HfAsTe (Immm) was studied in DFT (r2SCAN) (remark: without scattering by electrons; metallic, and in good metals electrons carry most of the heat; the lattice part leaves out scattering by electrons, so may be too high), where its κ_lat along the a axis at 300 K from the phonon Boltzmann equation in r2SCAN equals 13.28 W/(m·K), its BTE-calculated b-direction phonon thermal conductivity κph at 300 K in r2SCAN equals 13.92 W/(m·K), its c-axis κ_lat at 300 K from first-principles Boltzmann transport (r²SCAN) equals 9.72 W/(m·K), its Tr(κL)/3 of the isotopically pure material at 300 K (BTE, r2SCAN functional) equals 12.93 W/(m·K) and its maximum over directions of the r2SCAN lattice thermal conductivity (LTC) at 300 K equals 13.92 W/(m·K). Cu2SnSe2S (Cmc21) was studied in DFT (r2SCAN) (remark: without scattering by electrons), where its κ_lat along the a axis at 300 K from the phonon Boltzmann equation in r2SCAN equals 5.21 W/(m·K), its BTE-calculated b-direction phonon thermal conductivity κph at 300 K in r2SCAN equals 5.49 W/(m·K), its c-axis κ_lat at 300 K from first-principles Boltzmann transport (r²SCAN) equals 5.86 W/(m·K), its Tr(κL)/3 of the isotopically pure material at 300 K (BTE, r2SCAN functional) equals 5.56 W/(m·K) and its largest eigenvalue of κ_lat (r2SCAN, phonon BTE, T = 300 K) equals 5.86 W/(m·K). Al2GeTe (I-42d) was studied in DFT (r2SCAN), where its κ_lat along the a axis at 300 K from the phonon Boltzmann equation in r2SCAN equals 22.91 W/(m·K), its BTE-calculated b-direction phonon thermal conductivity κph at 300 K in r2SCAN equals 22.91 W/(m·K), its c-axis κ_lat at 300 K from first-principles Boltzmann transport (r²SCAN) equals 21.44 W/(m·K), its phonon mean free path at 50% cumulative lattice thermal conductivity at 300 K (BTE, r2SCAN) equals 374.0 nm, its Tr(κL)/3 of the isotopically pure material at 300 K (BTE, r2SCAN functional) equals 23.65 W/(m·K) and its four-phonon (4ph) share of scattering among the phonons responsible for heat transport at 300 K from the Peierls–Boltzmann equation in r2SCAN equals 9.1 %. Within DFT (r2SCAN), SrIn2As2 (P63/mmc) (remark: without scattering by electrons) is found to have a κ_lat along the a axis at 300 K from the phonon Boltzmann equation in r2SCAN of 5.54 W/(m·K), a BTE-calculated b-direction phonon thermal conductivity κph at 300 K in r2SCAN of 5.54 W/(m·K), a c-axis κ_lat at 300 K from first-principles Boltzmann transport (r²SCAN) of 4.06 W/(m·K), a Tr(κL)/3 of the isotopically pure material at 300 K (BTE, r2SCAN functional) of 5.06 W/(m·K) and a largest eigenvalue of κ_lat (r2SCAN, phonon BTE, T = 300 K) of 5.54 W/(m·K). Within r²SCAN+rVV10, BeZn3Te4 (P-43m) is found to have a κ_lat along the a axis at 300 K from the phonon Boltzmann equation in r2SCAN of 16.45 W/(m·K), a BTE-calculated b-direction phonon thermal conductivity κph at 300 K in r2SCAN of 16.45 W/(m·K), a c-axis κ_lat at 300 K from first-principles Boltzmann transport (r²SCAN) of 16.45 W/(m·K), a phonon mean free path at 50% cumulative lattice thermal conductivity at 300 K (BTE, r2SCAN) of 278.4 nm, a Tr(κL)/3 of the isotopically pure material at 300 K (BTE, r2SCAN functional) of 17.30 W/(m·K) and a four-phonon (4ph) share of scattering among the phonons responsible for heat transport at 300 K from the Peierls–Boltzmann equation in r2SCAN of 15.3 %. Within r²SCAN+rVV10, Mg2Sn2As3P (C2) is found to have a κ_lat along the a axis at 300 K from the phonon Boltzmann equation in r2SCAN of 12.70 W/(m·K), a BTE-calculated b-direction phonon thermal conductivity κph at 300 K in r2SCAN of 11.45 W/(m·K), a c-axis κ_lat at 300 K from first-principles Boltzmann transport (r²SCAN) of 11.24 W/(m·K), a phonon mean free path at 50% cumulative lattice thermal conductivity at 300 K (BTE, r2SCAN) of 197.5 nm, a Tr(κL)/3 of the isotopically pure material at 300 K (BTE, r2SCAN functional) of 12.24 W/(m·K) and a four-phonon (4ph) share of scattering among the phonons responsible for heat transport at 300 K from the Peierls–Boltzmann equation in r2SCAN of 9.5 %. Within r²SCAN+rVV10, Ga2SbAs (I-42d) is found to have a κ_lat along the a axis at 300 K from the phonon Boltzmann equation in r2SCAN of 22.67 W/(m·K), a BTE-calculated b-direction phonon thermal conductivity κph at 300 K in r2SCAN of 22.67 W/(m·K), a c-axis κ_lat at 300 K from first-principles Boltzmann transport (r²SCAN) of 19.90 W/(m·K), a phonon mean free path at 50% cumulative lattice thermal conductivity at 300 K (BTE, r2SCAN) of 184.2 nm, a Tr(κL)/3 of the isotopically pure material at 300 K (BTE, r2SCAN functional) of 22.12 W/(m·K) and a four-phonon (4ph) share of scattering among the phonons responsible for heat transport at 300 K from the Peierls–Boltzmann equation in r2SCAN of 10.2 %. BaGeS3 (P21/c) was studied in DFT (r2SCAN), where its κ_lat along the a axis at 300 K from the phonon Boltzmann equation in r2SCAN equals 0.53 W/(m·K), its BTE-calculated b-direction phonon thermal conductivity κph at 300 K in r2SCAN equals 0.53 W/(m·K), its c-axis κ_lat at 300 K from first-principles Boltzmann transport (r²SCAN) equals 0.48 W/(m·K), its phonon mean free path at 50% cumulative lattice thermal conductivity at 300 K (BTE, r2SCAN) equals 20.3 nm, its Tr(κL)/3 of the isotopically pure material at 300 K (BTE, r2SCAN functional) equals 0.51 W/(m·K) and its four-phonon (4ph) share of scattering among the phonons responsible for heat transport at 300 K from the Peierls–Boltzmann equation in r2SCAN equals 19.7 %. Within DFT (r2SCAN), Zr4Sr3BaO12 (Pm) is found to have a κ_lat along the a axis at 300 K from the phonon Boltzmann equation in r2SCAN of 2.81 W/(m·K), a BTE-calculated b-direction phonon thermal conductivity κph at 300 K in r2SCAN of 2.51 W/(m·K), a c-axis κ_lat at 300 K from first-principles Boltzmann transport (r²SCAN) of 2.72 W/(m·K), a phonon mean free path at 50% cumulative lattice thermal conductivity at 300 K (BTE, r2SCAN) of 11.6 nm, a Tr(κL)/3 of the isotopically pure material at 300 K (BTE, r2SCAN functional) of 2.69 W/(m·K) and a four-phonon (4ph) share of scattering among the phonons responsible for heat transport at 300 K from the Peierls–Boltzmann equation in r2SCAN of 12.6 %. Ca3GdTe4 (Pmmm) was studied in DFT (r2SCAN) (remark: without scattering by electrons or spins; metallic, and in good metals electrons carry most of the heat; the lattice part leaves out scattering by electrons, so may be too high), where its κ_lat along the a axis at 300 K from the phonon Boltzmann equation in r2SCAN equals 7.61 W/(m·K), its BTE-calculated b-direction phonon thermal conductivity κph at 300 K in r2SCAN equals 11.16 W/(m·K), its c-axis κ_lat at 300 K from first-principles Boltzmann transport (r²SCAN) equals 7.63 W/(m·K), its Tr(κL)/3 of the isotopically pure material at 300 K (BTE, r2SCAN functional) equals 9.08 W/(m·K) and its largest eigenvalue of κ_lat (r2SCAN, phonon BTE, T = 300 K) equals 11.16 W/(m·K). Within DFT (r2SCAN), α-WSnO4 is found to have a κ_lat along the a axis at 300 K from the phonon Boltzmann equation in r2SCAN of 1.90 W/(m·K), a BTE-calculated b-direction phonon thermal conductivity κph at 300 K in r2SCAN of 1.64 W/(m·K), a c-axis κ_lat at 300 K from first-principles Boltzmann transport (r²SCAN) of 1.62 W/(m·K), a phonon mean free path at 50% cumulative lattice thermal conductivity at 300 K (BTE, r2SCAN) of 1.6 nm, a Tr(κL)/3 of the isotopically pure material at 300 K (BTE, r2SCAN functional) of 1.73 W/(m·K) and a four-phonon (4ph) share of scattering among the phonons responsible for heat transport at 300 K from the Peierls–Boltzmann equation in r2SCAN of 20.0 %. Within r²SCAN+rVV10, Ga2Cu2Te3Se (C2) is found to have a κ_lat along the a axis at 300 K from the phonon Boltzmann equation in r2SCAN of 10.22 W/(m·K), a BTE-calculated b-direction phonon thermal conductivity κph at 300 K in r2SCAN of 9.74 W/(m·K), a c-axis κ_lat at 300 K from first-principles Boltzmann transport (r²SCAN) of 9.81 W/(m·K), a phonon mean free path at 50% cumulative lattice thermal conductivity at 300 K (BTE, r2SCAN) of 153.9 nm, a Tr(κL)/3 of the isotopically pure material at 300 K (BTE, r2SCAN functional) of 10.13 W/(m·K) and a 4ph share of heat-carrying phonon scattering at T = 300 K in vdW-corrected r2SCAN of 14 %. Sn2SiTe6 (C2/c) was studied in r²SCAN+rVV10, where its κ_lat along the a axis at 300 K from the phonon Boltzmann equation in r2SCAN equals 0.63 W/(m·K), its BTE-calculated b-direction phonon thermal conductivity κph at 300 K in r2SCAN equals 0.45 W/(m·K), its c-axis κ_lat at 300 K from first-principles Boltzmann transport (r²SCAN) equals 0.40 W/(m·K), its phonon mean free path at 50% cumulative lattice thermal conductivity at 300 K (BTE, r2SCAN) equals 15.9 nm, its Tr(κL)/3 of the isotopically pure material at 300 K (BTE, r2SCAN functional) equals 0.51 W/(m·K) and its four-phonon (4ph) share of scattering among the phonons responsible for heat transport at 300 K from the Peierls–Boltzmann equation in r2SCAN equals 14.0 %. Within DFT (r2SCAN), La2GeS (I41/amd) (remark: without scattering by electrons; metallic, and in good metals electrons carry most of the heat; the lattice part leaves out scattering by electrons, so may be too high) is found to have a κ_lat along the a axis at 300 K from the phonon Boltzmann equation in r2SCAN of 10.44 W/(m·K), a BTE-calculated b-direction phonon thermal conductivity κph at 300 K in r2SCAN of 10.44 W/(m·K), a c-axis κ_lat at 300 K from first-principles Boltzmann transport (r²SCAN) of 8.75 W/(m·K), a Tr(κL)/3 of the isotopically pure material at 300 K (BTE, r2SCAN functional) of 9.97 W/(m·K) and a largest eigenvalue of κ_lat (r2SCAN, phonon BTE, T = 300 K) of 10.44 W/(m·K). Within DFT (r2SCAN), ZrOSe (P213) is found to have a κ_lat along the a axis at 300 K from the phonon Boltzmann equation in r2SCAN of 8.10 W/(m·K), a BTE-calculated b-direction phonon thermal conductivity κph at 300 K in r2SCAN of 8.10 W/(m·K), a c-axis κ_lat at 300 K from first-principles Boltzmann transport (r²SCAN) of 8.10 W/(m·K), a phonon mean free path at 50% cumulative lattice thermal conductivity at 300 K (BTE, r2SCAN) of 49.2 nm, a Tr(κL)/3 of the isotopically pure material at 300 K (BTE, r2SCAN functional) of 8.38 W/(m·K) and a four-phonon (4ph) share of scattering among the phonons responsible for heat transport at 300 K from the Peierls–Boltzmann equation in r2SCAN of 2.6 %. Within DFT (r2SCAN), Ga2InN3 (Cmc21) is found to have a κ_lat along the a axis at 300 K from the phonon Boltzmann equation in r2SCAN of 62.91 W/(m·K), a BTE-calculated b-direction phonon thermal conductivity κph at 300 K in r2SCAN of 67.31 W/(m·K), a c-axis κ_lat at 300 K from first-principles Boltzmann transport (r²SCAN) of 68.96 W/(m·K), a phonon mean free path at 50% cumulative lattice thermal conductivity at 300 K (BTE, r2SCAN) of 441.1 nm, a Tr(κL)/3 of the isotopically pure material at 300 K (BTE, r2SCAN functional) of 70.22 W/(m·K) and a four-phonon (4ph) share of scattering among the phonons responsible for heat transport at 300 K from the Peierls–Boltzmann equation in r2SCAN of 3.5 %. K3SbSe4 (R3c) was studied in r²SCAN+rVV10, where its κ_lat along the a axis at 300 K from the phonon Boltzmann equation in r2SCAN equals 0.35 W/(m·K), its BTE-calculated b-direction phonon thermal conductivity κph at 300 K in r2SCAN equals 0.35 W/(m·K), its c-axis κ_lat at 300 K from first-principles Boltzmann transport (r²SCAN) equals 0.32 W/(m·K), its phonon mean free path at 50% cumulative lattice thermal conductivity at 300 K (BTE, r2SCAN) equals 1.7 nm, its Tr(κL)/3 of the isotopically pure material at 300 K (BTE, r2SCAN functional) equals 0.34 W/(m·K) and its four-phonon (4ph) share of scattering among the phonons responsible for heat transport at 300 K from the Peierls–Boltzmann equation in r2SCAN equals 31.2 %. Within DFT (r2SCAN), In5Se5Br (Pmn21) is found to have a κ_lat along the a axis at 300 K from the phonon Boltzmann equation in r2SCAN of 0.63 W/(m·K), a BTE-calculated b-direction phonon thermal conductivity κph at 300 K in r2SCAN of 0.37 W/(m·K), a c-axis κ_lat at 300 K from first-principles Boltzmann transport (r²SCAN) of 0.30 W/(m·K), a phonon mean free path at 50% cumulative lattice thermal conductivity at 300 K (BTE, r2SCAN) of 3.5 nm, a Tr(κL)/3 of the isotopically pure material at 300 K (BTE, r2SCAN functional) of 0.43 W/(m·K) and a four-phonon (4ph) share of scattering among the phonons responsible for heat transport at 300 K from the Peierls–Boltzmann equation in r2SCAN of 22.0 %. Within DFT (r2SCAN), Ga2CS (I-42d) is found to have a κ_lat along the a axis at 300 K from the phonon Boltzmann equation in r2SCAN of 21.09 W/(m·K), a BTE-calculated b-direction phonon thermal conductivity κph at 300 K in r2SCAN of 21.09 W/(m·K), a c-axis κ_lat at 300 K from first-principles Boltzmann transport (r²SCAN) of 29.19 W/(m·K), a phonon mean free path at 50% cumulative lattice thermal conductivity at 300 K (BTE, r2SCAN) of 201.4 nm, a Tr(κL)/3 of the isotopically pure material at 300 K (BTE, r2SCAN functional) of 24.45 W/(m·K) and a four-phonon (4ph) share of scattering among the phonons responsible for heat transport at 300 K from the Peierls–Boltzmann equation in r2SCAN of 4.4 %. Within r²SCAN+rVV10, SrCaO4 (C2) is found to have a κ_lat along the a axis at 300 K from the phonon Boltzmann equation in r2SCAN of 5.95 W/(m·K), a BTE-calculated b-direction phonon thermal conductivity κph at 300 K in r2SCAN of 5.36 W/(m·K), a c-axis κ_lat at 300 K from first-principles Boltzmann transport (r²SCAN) of 5.09 W/(m·K), a phonon mean free path at 50% cumulative lattice thermal conductivity at 300 K (BTE, r2SCAN) of 20.2 nm, a Tr(κL)/3 of the isotopically pure material at 300 K (BTE, r2SCAN functional) of 5.52 W/(m·K) and a four-phonon (4ph) share of scattering among the phonons responsible for heat transport at 300 K from the Peierls–Boltzmann equation in r2SCAN of 15.0 %. AlGa3O6 (R-3) was studied in DFT (r2SCAN), where its κ_lat along the a axis at 300 K from the phonon Boltzmann equation in r2SCAN equals 11.49 W/(m·K), its BTE-calculated b-direction phonon thermal conductivity κph at 300 K in r2SCAN equals 11.49 W/(m·K), its c-axis κ_lat at 300 K from first-principles Boltzmann transport (r²SCAN) equals 14.32 W/(m·K), its phonon mean free path at 50% cumulative lattice thermal conductivity at 300 K (BTE, r2SCAN) equals 83.2 nm, its Tr(κL)/3 of the isotopically pure material at 300 K (BTE, r2SCAN functional) equals 12.51 W/(m·K) and its four-phonon (4ph) share of scattering among the phonons responsible for heat transport at 300 K from the Peierls–Boltzmann equation in r2SCAN equals 5.0 %. Experimentally, SnSe2 (P-3m1) has a thermal conductivity of 6.9 W/(m K) (single crystal, in the basal plane, 300 K, laser flash) and a thermal conductivity of 0.9 W/(m K) (single crystal, along c, 300 K, laser flash). 4H-SnSe2 was studied in r²SCAN+rVV10, where its κ_lat along the a axis at 300 K from the phonon Boltzmann equation in r2SCAN equals 9.80 W/(m·K), its BTE-calculated b-direction phonon thermal conductivity κph at 300 K in r2SCAN equals 9.80 W/(m·K), its c-axis κ_lat at 300 K from first-principles Boltzmann transport (r²SCAN) equals 1.48 W/(m·K), its phonon mean free path at 50% cumulative lattice thermal conductivity at 300 K (BTE, r2SCAN) equals 32.9 nm, its Tr(κL)/3 of the isotopically pure material at 300 K (BTE, r2SCAN functional) equals 7.17 W/(m·K) and its four-phonon (4ph) share of scattering among the phonons responsible for heat transport at 300 K from the Peierls–Boltzmann equation in r2SCAN equals 4.9 %. CdLiBO3 (P-1) was studied in DFT (r2SCAN), where its κ_lat along the a axis at 300 K from the phonon Boltzmann equation in r2SCAN equals 6.00 W/(m·K), its BTE-calculated b-direction phonon thermal conductivity κph at 300 K in r2SCAN equals 7.05 W/(m·K), its c-axis κ_lat at 300 K from first-principles Boltzmann transport (r²SCAN) equals 5.24 W/(m·K), its phonon mean free path at 50% cumulative lattice thermal conductivity at 300 K (BTE, r2SCAN) equals 83.7 nm, its Tr(κL)/3 of the isotopically pure material at 300 K (BTE, r2SCAN functional) equals 6.25 W/(m·K) and its four-phonon (4ph) share of scattering among the phonons responsible for heat transport at 300 K from the Peierls–Boltzmann equation in r2SCAN equals 12.1 %. Within DFT (r2SCAN), α-NaFeO2-type HfSrN2 (R-3m) is found to have a κ_lat along the a axis at 300 K from the phonon Boltzmann equation in r2SCAN of 7.68 W/(m·K), a BTE-calculated b-direction phonon thermal conductivity κph at 300 K in r2SCAN of 7.68 W/(m·K), a c-axis κ_lat at 300 K from first-principles Boltzmann transport (r²SCAN) of 5.55 W/(m·K), a phonon mean free path at 50% cumulative lattice thermal conductivity at 300 K (BTE, r2SCAN) of 10.2 nm, a Tr(κL)/3 of the isotopically pure material at 300 K (BTE, r2SCAN functional) of 7.00 W/(m·K) and a four-phonon (4ph) share of scattering among the phonons responsible for heat transport at 300 K from the Peierls–Boltzmann equation in r2SCAN of 13.8 %.